Calculated properties

- indium monosulfide (InS) in Fm-3m, at 1.5 GPa: SG4 volume 21 Å³ per atom; vs experiment: InS (Pnnm) at ambient pressure: volume = 23.29 Å³/atom (diffraction)
- C10H8Br2Cl2N2Pt in P-1: HSE06+D3(BJ) volume 13 Å³ per atom; vs experiment: volume = 13.07 Å³/atom (150 K, diffraction)
- BaIn4GeSi2 in P4/mmm: LDA volume 24 Å³ per atom
- Cs4MgCdPb2 in C2/m: PBEsol volume 46 Å³ per atom
- HfTa2C in Cmmm, Cmmm-ordered, unlike-pair fraction 67%: r2SCAN volume 16 Å³ per atom
- RhAsS in Pmn2_1: PBEsol volume 16 Å³ per atom
- Ag2In2GaSn3 in C222, +1% isotropic strain within the (100) plane: HSEsol (remark: doubtful: it relaxed to a cell whose proportions differ from the given one's by over 8%) volume 23 Å³ per atom
- L12 TiAl3 in Pm-3m: EAM (force field) volume 17 Å³ per atom
- Zr3Au2In in P4/mmm, -1% uniaxial strain along [001]: r2SCAN volume 20 Å³ per atom
- ordered Hf0.25Ti0.75O2 in Cm, -2% isotropic strain within the (001) plane: PET-OMat-S (machine-learned potential) volume 12 Å³ per atom
- MnRh5Co2 in I4/mmm: MACE-MPA-0 (machine-learned potential) volume 13 Å³ per atom
- ordered Sn0.5Ge0.2Si0.3 in Imm2: vdW-DF2 volume 31 Å³ per atom